DFT results

When Ru₄NiPt₃P₄ (ruthenium nickel platinum phosphide) in P4̄3m is calculated with BEEF-vdW (remark: doubtful), the N(E) within ~0.4 eV of EF is 0.536 states/eV per atom. When AgPt₅ intermetallic in C2/m is calculated with LDA, the N(E) within ~0.2 eV of EF is 1.266 states/eV per atom. As measured, CdTiO3 (Pnma) has a band gap of 2.8 eV (powder, diffuse reflectance). We ran SCAN0 on CdTiO₃ (cadmium titanium oxide) in R3c and found that its calculated smallest valence-to-conduction band gap at the same k-point is 5.171 eV. When CaGe₄O₉ in C2 is calculated with r²SCAN, the minimum first-shell coordination distance d_min of Ca is 2.394 Å and the distance from calcium to the furthest atom in its first coordination sphere is 2.568 Å. When MoI₆ (molybdenum iodide) in R3̄ (pressurized to 8 GPa) is calculated with r²SCAN+rVV10, the lowest Γ-point phonon frequency excluding acoustic modes (imaginary reported as negative) is 62.14 1/cm. We ran PBEsol on Ni₈LiCu₃ intermetallic in P3̄m1 and found that its N(E) within ~0.4 eV of EF is 1.257 states/eV per atom, its spin polarization around the Fermi energy is -42.87 %, its shear modulus (VRH average) is 84.07 GPa, its E_VRH is 219.2 GPa, its elastic stiffness c11 is 341.3 GPa and its elastic stiffness c12 is 128.8 GPa. In experiments on unstrained InSb (F-43m), the highest zone-centre phonon is 179.5 cm⁻¹ (300 K, THz-TDS and far-FTIR reflectivity). When InSb (indium antimonide) in Cmcm (+3.6% equibiaxial strain in (010), other strain components zero) is calculated with r²SCAN (remark: without LO-TO splitting), the highest-frequency Γ mode without LO–TO splitting is 154 1/cm. When LaAuZn3 in I4mm is calculated with PBEsol, the N(E) within ~0.2 eV of EF is 0.686 states/eV per atom, the direction-averaged Drude plasma frequency is 5.415 eV, the basal-plane Drude plasma energy ħω_p is 5.746 eV, the c-axis Drude plasma frequency is 4.682 eV, the bulk resistivity × MFP, directional mean is 10.04 10⁻¹⁶ Ω m² and the basal-plane resistivity scaling figure of merit (ρ0λ) is 8.671 10⁻¹⁶ Ω m². In experiments on YTaO4 (P2/c), the volume is 12.25 Å³/atom (diffraction). When M-YTaO4 in C2/c is calculated with LDA, the V/N is 11.7 Å³/atom. We ran HSE06 on γ′-AlPt₃ (biaxial ε∥ = -1.2%, (001) plane) and found that its calculated Eg is 0.00 eV. We ran r²SCAN+D4 on La₄Se₃SAt₄ in Cm and found that its ΔHf is -2.15 eV per atom. We ran LDA+U on Al₂CuAsSe₂ in I4̄m2 and found that its elastic stiffness c13 is 60.63 GPa, its elastic stiffness c33 is 103.8 GPa, its elastic stiffness c44 is 43.08 GPa, its Poisson's ratio (Voigt–Reuss–Hill average) is 0.309, its vL (polycrystal) is 5.137 km/s and its polycrystalline transverse sound velocity is 2.701 km/s.